r²SCAN+D3(BJ)-ATM run on RbKS [No. 62], Ca_Rb, 1 in 8 finished: theoretical maximum bandgap in the neighbourhood of the Fermi energy = 2.119 eV, theoretical energy of the lowest unoccupied state relative to the highest occupied state = 0.134 eV
DFT (r2SCAN) run on Al4CO4 [Cmc21], Nb substituting for Al (site 3 of 3), 6.25% Nb finished: theoretical maximum bandgap in the neighbourhood of the Fermi energy = 2.029 eV, theoretical energy of the lowest unoccupied state relative to the highest occupied state = 1.077 eV
GW (G₀W₀@r²SCAN) run on gamma-indium(II) selenide finished: theoretical maximum bandgap in the neighbourhood of the Fermi energy = 1.359 eV, theoretical energy of the lowest unoccupied state relative to the highest occupied state = 1.359 eV [experiment: band gap 1.35 eV (layered bulk crystal, polytype not specified, optical transmission)]
hybrid DFT (HSE06) run on Ba3Mn3Zn3Se8S [No. 1], middle pair (remark: not the ground state) finished: theoretical maximum bandgap in the neighbourhood of the Fermi energy = 2.113 eV, theoretical energy of the lowest unoccupied state relative to the highest occupied state = 2.113 eV, total magnetization of the cell = 30 μ_B, largest on-site spin moment = 4.671 μ_B, E(pair) − E(isolated defects) = -0.006 eV